{"formula": "trigonal GaAlNP", "sg": "P3m1", "case": "(11-20) surface, 7.0 Å film", "xc": "HSE03", "calculated smallest direct gap [eV]": 1.878}
{"formula": "1T-platinum ditelluride", "case": "point defect Bi_{Te}, 1 in 18", "xc": "r2SCAN", "lattice constant a [Å]": 4.054, "lattice constant c [Å]": 5.530, "mean distance from the doped site to its 3 nearest neighbours [Å]": 2.803, "change in volume per atom [%]": 0.696}
{"formula": "KYF4", "sg": "R-3m", "case": "Na substituting for K, 1 in 4", "xc": "PBE", "lattice constant a [Å]": 4.011, "lattice constant c [Å]": 20.62, "mean distance from the doped site to its 6 nearest neighbours [Å]": 2.486, "change in volume per atom [%]": -3.170}
{"formula": "trigonal Sc3In5BAl3N12", "sg": "P31m", "xc": "LDA", "calculated band gap [eV]": 1.06}
{"formula": "monoclinic Ta2Mo2S5Te3", "sg": "Cm", "xc": "PBE+D3(BJ)", "lattice constant a [Å]": 26.36, "lattice constant b [Å]": 3.263, "lattice constant c [Å]": 5.802, "β of the conventional cell [°]": 102.2}
{"formula": "orthorhombic Ge3Si2C", "sg": "Imm2", "case": "(100) surface, 9.1 Å film", "xc": "r2SCAN", "ionization energy [eV]": 5.00}
{"formula": "rhombohedral HgPbSTe", "sg": "R3m", "case": "(11-20) surface, 9.6 Å film", "xc": "PBEsol", "mean distance to the nearest neighbour [Å]": 2.650, "distance between the film's outermost nuclei [Å]": 7.602, "shortest distance between two atoms [Å]": 2.517}
{"formula": "rhombohedral ScAlO3 (scandium aluminate)", "sg": "R32", "case": "point defect V_{O} (q = 0) (next to 2 Al), 40-atom cell", "xc": "LDA", "calculated widest gap near the Fermi level [eV]": 2.429, "calculated gap between filled and empty levels [eV]": 1.615}
{"formula": "tetragonal ZrTi4N5", "sg": "I4/mmm", "case": "(110) surface, 4.3 Å film", "xc": "LDA", "mean distance to the nearest neighbour [Å]": 2.044, "distance between the film's outermost nuclei [Å]": 2.204, "shortest distance between two atoms [Å]": 2.014}
{"formula": "BiSbSeTe2", "sg": "R3m", "xc": "PET-OMat-S+D3(BJ) (machine-learned potential)", "volume [Å³/atom]": 30.6}
{"formula": "orthorhombic MgCoF4", "sg": "Cmmm", "xc": "PBE", "remark": "doubtful: it includes the strain energy of another functional's geometry", "formation energy [eV/atom]": -2.60}
{"formula": "WMoTe4", "sg": "Pmmn", "case": "sheet, 1 layer", "xc": "LDA", "electron affinity [eV]": 3.97}
{"formula": "orthorhombic WMoGe2Si2", "sg": "Amm2", "case": "point defect V_{Ge} (q = 0) (next to 2 Ge, 2 Mo, 3 Si and 3 W), 36-atom cell", "xc": "PBE", "density of states within about 0.4 eV of the Fermi level [states/eV per atom]": 0.327}
{"formula": "SrHfO3", "sg": "Pnma", "case": "(100) surface, 5.8 Å film", "xc": "r2SCAN+D3(BJ)-ATM", "ionization energy [eV]": 5.14}
{"formula": "trigonal HfWC", "sg": "P3m1", "case": "point defect F_{C}, 1 in 9", "xc": "PBEsol", "density of states within about 0.4 eV of the Fermi level [states/eV per atom]": 0.475}
{"formula": "cubic C (carbon)", "sg": "Fd-3m", "case": "(111) surface, 18.6 Å film, hydrogen-capped", "xc": "RPBE+D3", "electron affinity [eV]": 0.88}
{"formula": "AlGa2P3", "sg": "Cmc21", "xc": "PBE0@PBE", "calculated band gap [eV]": 3.02}
{"formula": "trigonal TaSi2 (tantalum disilicide)", "sg": "P3112", "case": "point defect Zr_{Ta}, 1 in 9", "xc": "r2SCAN", "density of states within about 0.4 eV of the Fermi level [states/eV per atom]": 0.268}
{"formula": "Y2Sc3InN6", "sg": "Pm", "case": "neutral N vacancy (site 6 of 6), 36-atom cell, from the pure elements", "xc": "r2SCAN", "remark": "doubtful: it includes the strain energy of another functional's geometry", "formation energy [eV]": 3.39}
{"formula": "rhombohedral GeSb2Se4", "sg": "R3m", "xc": "optB86b-vdW", "remark": "doubtful: the gap is so narrow that the bands may be inverted", "mean electron effective mass [m_e]": 0.16}
{"formula": "Cd4STe2Se", "sg": "Pmm2", "case": "Ag substituting for Cd (next to 2 Se and 2 Te), 6.25% Ag", "xc": "PBE", "calculated widest gap near the Fermi level [eV]": 0.415, "calculated gap between filled and empty levels [eV]": 0.000}
{"formula": "tetragonal In5As3Sb2", "sg": "I-4m2", "case": "(100) surface, 8.9 Å film", "measured": "InAs0.6Sb0.4 (random alloy without CuPt ordering, F-43m): band gap 0.12 eV (film, 13 K, photoluminescence)", "xc": "PBE+D4", "calculated smallest direct gap [eV]": 0.658}
{"formula": "orthorhombic Bi2O2BrCl", "sg": "Imma", "xc": "SevenNet-l3i5+D3(BJ) (machine-learned potential)", "volume [Å³/atom]": 19.7}
{"formula": "monoclinic ZrSnSe4", "sg": "P2/m", "xc": "r2SCAN", "density of states within about 0.4 eV of the Fermi level [states/eV per atom]": 0.176}